[r2SCAN+rVV10] Sn4Pt3PdS4 in P1, triclinic: formation enthalpy = -0.7 eV/atom
[r²SCAN] ZnIr5Mg2B2 in P4/mbm, tetragonal: formation enthalpy = -0.5 eV/atom
[r2SCAN+rVV10] Cu3PTe4 in I-42m, tetragonal: formation enthalpy = 0.0 eV/atom
[r²SCAN] C40 titanium disilicide: formation enthalpy = -0.5 eV/atom; vs experimental value: TiSi2 (Fddd): formation enthalpy -170.9 kJ/mol, or -0.5904 eV/atom (powder, high-temperature calorimetry)
[HSE] AlInCu2Te4 in I-4, tetragonal: formation enthalpy = -0.5 eV/atom
[r²SCAN] Al6CaSrLi2N8 in P42/m, tetragonal: formation enthalpy = -1.4 eV/atom
[HSE] magnesium tantalate in Fddd, orthorhombic: formation enthalpy = -3.0 eV/atom
[r²SCAN] gallium fluoride in Pm-3m, cubic: formation enthalpy = -2.9 eV/atom; vs experimental value: GaF3 (R-3c): formation enthalpy -1163 kJ/mol (298 K)
[r²SCAN] Ga11Os20Hf14 in I4/m, tetragonal: formation enthalpy = -0.6 eV/atom
[HSE] Zn16Ca7GeSb16 in Cm, monoclinic: formation enthalpy = -0.5 eV/atom
[r2SCAN+rVV10] K12Cd6Te11 in Cm: formation enthalpy = -1.0 eV/atom
[HSE] Th2LaCsO6 in P-3m1, trigonal: formation enthalpy = -3.4 eV/atom
[HSEsol] Mg4Cd4Zn7GeSe16 in P1: formation enthalpy = -0.9 eV/atom
[r²SCAN] Ba5Si4O8Cl10 in P-3m1, trigonal: formation enthalpy = -2.9 eV/atom
[r²SCAN] cobalt pyrovanadate in P21/c, monoclinic: formation enthalpy = -2.1 eV/atom
[r²SCAN] TcTi11Pb12O36 in P4mm, tetragonal: formation enthalpy = -2.5 eV/atom
[r²SCAN] Dy4O5Se in P-3m1, trigonal: formation enthalpy = -3.7 eV/atom
[r²SCAN] ZnPd2Si in P21/m, monoclinic: formation enthalpy = -0.5 eV/atom
[r²SCAN] HgBa2O3 in R-3m, rhombohedral: formation enthalpy = -2.1 eV/atom
[r²SCAN] Cr2GeO6 in Cmmm, orthorhombic: formation enthalpy = -2.1 eV/atom
[r²SCAN] Ca9As2S6 in Pnma: formation enthalpy = -2.1 eV/atom
[r²SCAN] NaMoSeS in P-1: formation enthalpy = -1.0 eV/atom
[HSE] Cu2Y2O5 in Pna21, orthorhombic: formation enthalpy = -2.4 eV/atom; vs experimental value: formation enthalpy -2210 kJ/mol, or -2.545 eV/atom (powder, 298.15 K)
[r²SCAN] Ti5Cd4N4 in P-3m1, trigonal: formation enthalpy = -1.2 eV/atom
[r²SCAN] Tl2GaCl9 in C2221: formation enthalpy = -1.0 eV/atom
[r²SCAN] Sn2Pr5Te2 in I4/mmm, tetragonal: formation enthalpy = -1.2 eV/atom
[r²SCAN] YBaS2 in R-3m, rhombohedral: formation enthalpy = -2.3 eV/atom
[r2SCAN+rVV10] TiSc22GdTe12S24 in Pm, monoclinic: formation enthalpy = -1.9 eV/atom
[r2SCAN+rVV10] ScMgCsSe3 in Cmcm, orthorhombic: formation enthalpy = -1.7 eV/atom
[r²SCAN] Zn36Ir36B in P3m1, trigonal: formation enthalpy = -0.2 eV/atom
[r²SCAN] La2Ni3PdSb4 in P-4m2: formation enthalpy = -0.7 eV/atom
[r2SCAN+U] W3Rh2O12 in Pbcn, orthorhombic: formation enthalpy = -1.8 eV/atom